DFT results

GFN1-xTB (tight binding) run on ordered Ga0.6Al0.4P0.2As0.8 (R3m, no. 160), -1% uniaxial strain along [0001] finished: energy relative to the unstrained structure = 0.708 meV/atom, applied uniaxial stress (σ > 0 for tension) = -0.993 GPa
PBE run on β-Li3VO4, -0.8% uniaxial strain along [010] (remark: without LO-TO splitting) finished: maximum zone-center phonon frequency (no LO-TO splitting) = 823 cm^-1; vs experiment: unstrained Li3VO4 (Pmn21): highest zone-centre phonon 884 cm⁻¹ (powder, infrared absorption)
PBE run on MoReSe4 (P-3m1) (remark: doubtful: it includes the strain energy of another functional's geometry) finished: E_form = -0.33 eV atom⁻¹
r2SCAN run on GeSb2Se4 (I-4m2, no. 119) finished: E_form = -0.14 eV atom⁻¹
PBE+D3(BJ) run on BiAuH2F2 (R3m) (remark: doubtful) finished: density = 8.092 g/cm³, mean nearest-neighbour distance = 2.134 angstrom
PBEsol run on scheelite SrWO4 finished: lattice parameter a = 5.406 angstrom, lattice parameter c = 11.84 angstrom, density = 6.438 g/cm³, mean nearest-neighbour distance = 1.915 angstrom, d_min(O–first shell) = 1.786 angstrom, d_max from O to its first coordination shell = 1.786 angstrom; vs experiment: a = 5.408 Å (X-ray powder diffraction), density 6.354 g/cm³ (scheelite)
AM05 run on Sc2O3 (C2/m, no. 12), at 4 GPa finished: enthalpy relative to the R-3c phase = 47.44 meV/atom
r2SCAN run on ordered PbS0.5Se0.5 (R-3m, no. 166), +1% biaxial strain in the (0001) plane finished: energy relative to the unstrained structure = 1.288 meV/atom, mean biaxial stress (tension positive) = 0.775 GPa
revPBE run on ZrMoO5 (Pm), +1% biaxial strain in the (010) plane finished: cell volume per atom = 14.5 Å³/atom
SevenNet-0 (machine-learned potential) run on MoNbTi2O8 (C2/m, no. 12), -3% biaxial strain in the (010) plane finished: energy relative to the unstrained structure = 19.18 meV/atom, mean biaxial stress (tension positive) = -8.982 GPa
PBEsol run on cubic CaTiO3 (Pm-3m, no. 221), at 1.5 GPa (remark: doubtful) finished: hole effective mass (harmonic mean over directions) = 1.120 m0
PBEsol run on ordered Sc0.8In0.2N (R-3m, no. 166), +0.8% biaxial strain in the (0001) plane finished: lattice parameter a = 3.220 angstrom, lattice parameter c = 38.65 angstrom, density = 5.236 g/cm³, mean nearest-neighbour distance = 2.250 angstrom, d_min(Sc–first shell) = 2.228 angstrom, d_max from Sc to its first coordination shell = 2.259 angstrom
PBE run on Ta2O5 (Pmm2, no. 25), +1.6% biaxial strain in the (001) plane finished: hole effective mass (harmonic mean over directions) = 1.808 m0
r2SCAN run on Li5SbO5 (C2/m, no. 12) finished: cell volume per atom = 9.6 Å³/atom; vs experiment: volume 9.64 Å³/atom (diffraction)
PET-OMAD-S (machine-learned potential) run on WCoSi (Amm2, no. 38) finished: cell volume per atom = 12.0 Å³/atom
HSE06 run on PdTaVS6, atomically thin sheet finished: magnetic moment per atom = 0.22 μB/atom
rev-vdW-DF2 run on ordered Sn0.5Ge0.5Te (Pmn21, no. 31), at 1 GPa (remark: doubtful: the gap is so narrow that the bands may be crossed or inverted) finished: calculated Eg (direct) = 0.431 eV
LDA run on ordered Mg0.75Cd0.25O (Cm, no. 8) finished: hole effective mass (harmonic mean over directions) = 2.241 m0
WC run on NaAuBr2 (R-3m) (remark: doubtful) finished: hole effective mass (harmonic mean over directions) = 0.959 m0
r²SCAN+rVV10 run on PtSeTe (P3m1, no. 156) finished: softest optical mode frequency at q = 0 (negative if unstable) = 132.2 cm^-1
rigid-ion Morse (force field) run on ordered Sn0.5Si0.5O2 (Cmmm, no. 65), +1% biaxial strain in the (001) plane (remark: without LO-TO splitting) finished: maximum zone-center phonon frequency (no LO-TO splitting) = 917 cm^-1
PBEsol run on RbVCl3 (P63/mmc, no. 194) finished: magnetic moment per atom = 0.60 μB/atom
SevenNet-l3i5 (machine-learned potential) run on InLiO (P4/mmm, no. 123) finished: E_form = -1.13 eV atom⁻¹
PBEsol run on Ge3N4 (I-43d, no. 220) finished: cell volume per atom = 11.4 Å³/atom